Computed values

## RbLuS2 [P63/mmc], on the lattice of RbScS2
DD-RSH-CAM+SOC results
theoretical band gap: 3.70 eV
experiment: RbLuS2 (R-3m): band gap = 4.0 eV (doped, band edge in photoluminescence excitation)

## tetragonal Zn4MgS3Te2 [I-4m2]
r2SCANh results
theoretical band gap: 2.39 eV

## orthorhombic Cu2SbTe [Amm2]
r²SCAN results
electron-phonon coupling constant λ: 0.583
mean free path of electrons at 300 K: 5.718 nm

## cubic CrSe2 (chromium diselenide) [Pa-3]
SevenNet-0 (machine-learned potential) results
formation enthalpy: -0.43 eV/atom

## monoclinic Au2Rb4HCl [P2/m]
GGA-PBEsol results
directionally averaged hole effective mass (harmonic mean): 1.084 m₀
Hill shear modulus: 6.08 GPa
Hill Young's modulus E_H: 15.66 GPa
frequency of the highest optical mode at Γ in the computed cell: 438.3 cm^-1
Poisson's ratio from the Hill-averaged bulk and shear moduli: 0.289
polycrystalline P-wave velocity: 2.135 km s⁻¹

## rhombohedral Al3AuSc2 [R-3m]
MACE-MPA-0 (machine-learned potential) results
formation enthalpy: -0.64 eV/atom

## trigonal HfScN [P3m1]
HSE results
density of electronic states g(E) within roughly 0.2 eV on either side of the Fermi level: 0.518 states/eV per atom
mean carrier speed at the Fermi energy: 3.548 10⁵ m/s
elastic stiffness c11: 310.4 GPa
elastic stiffness c12: 69.08 GPa
elastic stiffness c13: 56.02 GPa
elastic stiffness c33: 280.3 GPa

## tetragonal SnZrHf [I4mm]
r²SCAN results
density of electronic states g(E) within roughly 0.2 eV on either side of the Fermi level: 0.489 states/eV per atom
mean carrier speed at the Fermi energy: 3.214 10⁵ m/s
direction-averaged Drude plasma frequency: 2.621 eV
unscreened plasma energy in the basal plane: 2.206 eV
ω_p ∥ c: 3.296 eV
direction-averaged ρλ: 30.59 10⁻¹⁶ Ω m²